At the rev-vdW-DF2 level, SrGa2P2 (No. 166) shows a magnetization M of 0.0 Bohr magnetons per atom.
According to r²SCAN, from the Fermi surface, Hf3GaN (No. 63) has an average plasma frequency ωp of 4.09 eV.
At the r2SCAN level, Ni3PtSi4 (No. 11) shows a phonon-limited resistivity at 300 K along the most conductive direction (r2SCAN) of 14.04 micro-ohm cm.
According to r²SCAN+rVV10, the (01-1) surface of NbSb3O7 (No. 2) has an E_surf of 0.6 J/m2.
According to DD-RSH-CAM with spin-orbit coupling, Bi4O7 (No. 2) has a calculated band gap Eg of 2.7 eV. When Bi4O7 (P-1) is measured, the band gap is 1.82 eV (powder, UV-vis diffuse reflectance).
At the r2SCAN level, MgZn3O4 (Cm) (remark: without LO-TO splitting) shows a highest Γ-point phonon frequency of 550 cm⁻¹.
According to HSE06, Cu2MgGeTeSe3 (No. 8) has a calculated lowest direct bandgap of 1.05 eV.
At the r²SCAN+rVV10 level, the (10-12) surface of Ge3Te2Se (No. 164) shows an E_surf of 0.3 J/m2.